{"formula": "Pb2Lu5Ta17O54", "sg": "#1", "xc": "r²SCANh", "net spin moment [Bohr magnetons per atom]": 0.00}
{"formula": "VFePt2", "sg": "#59", "case": "neutral Vac_Fe", "xc": "r²SCAN", "vacancy-induced Δμ_tot [Bohr magnetons]": -2.28}
{"formula": "Ra3MgAu5", "sg": "Pmmn", "xc": "r²SCAN", "calculated density [g/cm^3]": 10.17, "energy relative to competing phases [meV atom⁻¹]": -1, "energy of cohesion [eV per atom]": 3.28, "total DOS at the Fermi energy [per eV per atom]": 0.39}
{"formula": "Sr3MgCdSb2Te2", "sg": "#10", "case": "(001) facet", "xc": "r²SCAN+rVV10", "specific surface energy [J/m²]": 0.60}
{"formula": "corundum (aluminum(III) oxide)", "case": "(01-15) facet", "xc": "r²SCAN", "specific surface energy [J/m²]": 2.26, "experimental value": "Al2O3 (R-3c): mean surface energy = 1 J/m² (from equilibrium with liquid nickel, sessile drop)"}
{"formula": "Sr7Mn16GeF48", "sg": "P31m", "xc": "HSE06", "remark": "the magnetic order is undecided", "largest atomic magnetic moment [Bohr magnetons]": 4.29, "Js [T]": 0.42, "magnetic energy difference ΔE = E_other − EFM (lowest-energy other order) [meV per magnetic atom]": -1}
{"formula": "Fe2P2O7", "sg": "P-1", "xc": "r²SCAN+U", "average volume per atom [Å³/atom]": 11.2, "experimental value": "volume = 11.12 Å³/atom (diffraction)"}
{"formula": "SrIrTlH6", "sg": "F-43m", "case": "(110) surface", "xc": "r²SCAN", "IP [eV]": 4.32}
{"formula": "Zr4Fe7Si", "sg": "P-3m1", "xc": "r²SCAN", "ΔEf [eV per atom]": -0.32}
{"formula": "Heusler Pd2MnAl", "sg": "Fm-3m", "case": "(331) surface", "xc": "r²SCAN", "specific surface energy [J/m²]": 1.56}
{"formula": "B-type yttrium sesquioxide", "xc": "r²SCAN", "high-frequency dielectric constant": 4.03, "minimum optical phonon frequency at q = 0 [1/cm]": 92, "maximum zone-center phonon frequency with LO-TO splitting [1/cm]": 644, "experimental value": "Y2O3 (Ia-3): electronic permittivity = 3.64"}
{"formula": "CrSe2", "sg": "P-3m1", "case": "(0001) surface", "xc": "r²SCAN+rVV10", "specific surface energy [J/m²]": 0.27}
{"formula": "Y2Cu2O5", "sg": "Pm", "xc": "r²SCAN+U", "theoretical direct band gap [eV]": 1.37}
{"formula": "BiW2S4Cl3", "sg": "P312", "xc": "r²SCAN", "remark": "with spin-orbit coupling", "energy relative to competing phases [meV atom⁻¹]": 32}
{"formula": "MnInCrS4", "sg": "#74", "xc": "r²SCAN", "average volume per atom [Å³/atom]": 20.2}
{"formula": "GdZr6NbO16", "sg": "P1", "xc": "r²SCAN", "remark": "the magnetic order is undecided", "largest atomic magnetic moment [Bohr magnetons]": 6.84, "Js [T]": 0.28, "magnetic energy difference ΔE = E_other − EFM (lowest-energy other order) [meV per magnetic atom]": 0.0}
{"formula": "CsKSr2Mg8Al6Si2N16", "sg": "P2/m", "xc": "r²SCAN", "net spin moment [Bohr magnetons per atom]": 0.00}
{"formula": "Rh2MoO6", "sg": "P42/mnm", "xc": "r²SCAN+U", "calculated density [g/cm^3]": 6.85, "energy relative to competing phases [meV atom⁻¹]": -36, "total DOS at the Fermi energy [per eV per atom]": 0.18}
{"formula": "YVRu2", "sg": "#225", "case": "(311) facet", "xc": "r²SCAN", "specific surface energy [J/m²]": 1.67}
{"formula": "AlSi2C2N", "sg": "#36", "xc": "r²SCAN", "electronic part of the relative permittivity at the r²SCAN level": 5.76}
{"formula": "HgZn2Ge3I12", "sg": "#1", "xc": "r²SCAN", "calculated density [g/cm^3]": 4.82, "energy of cohesion [eV per atom]": 2.09}
{"formula": "WSi2 (tungsten silicide)", "sg": "#66", "xc": "r²SCAN", "ΔEf [eV per atom]": -0.27, "experimental value": "WSi2 (I4/mmm): formation enthalpy = -91.8 kJ/mol"}
{"formula": "Ga7NbO12", "sg": "P-1", "xc": "r²SCAN", "net spin moment [Bohr magnetons per atom]": 0.00}
{"formula": "Hf2ZrO6", "sg": "#29", "case": "(100) facet, against: InP", "xc": "r²SCAN", "ionisation potential from a semi-local functional [eV]": 7.96, "electron affinity (semilocal DFT) [eV]": 3.32}
{"formula": "ordered K0.5Li0.5Ba0.5Ca0.5H3", "sg": "#216", "xc": "a fit to the RPA's screening (on r²SCAN's bands)", "inverse screening length [Å⁻¹]": 1.19}
{"formula": "Fe5GaAl2", "sg": "#139", "case": "(110) facet", "xc": "r²SCAN", "specific surface energy [J/m²]": 1.72}
{"formula": "Mg3Pt6HgGa2", "sg": "P4/mmm", "xc": "r²SCAN", "calculated density [g/cm^3]": 14.19, "energy relative to competing phases [meV atom⁻¹]": 22, "energy of cohesion [eV per atom]": 4.51, "total DOS at the Fermi energy [per eV per atom]": 0.19}
{"formula": "γ-SrRh2As2", "case": "(001) facet, alternate slab termination", "xc": "r²SCAN", "specific surface energy [J/m²]": 0.71}
{"formula": "Mg4As2Te", "sg": "#194", "xc": "HSE06+D3", "theoretical band gap [eV]": 1.43}
{"formula": "Sr3BiN", "sg": "#221", "xc": "r²SCAN+rVV10", "modulus of rigidity (G) [GPa]": 42, "tensile modulus [GPa]": 97}
{"formula": "DyCu4Ag", "sg": "#216", "xc": "r²SCAN", "calculated density [g/cm^3]": 9.87, "energy relative to competing phases [meV atom⁻¹]": -43, "total DOS at the Fermi energy [per eV per atom]": 0.55}
{"formula": "CsSnI3", "sg": "P4/mbm", "case": "(100) surface", "xc": "r²SCAN+rVV10", "specific surface energy [J/m²]": 0.15}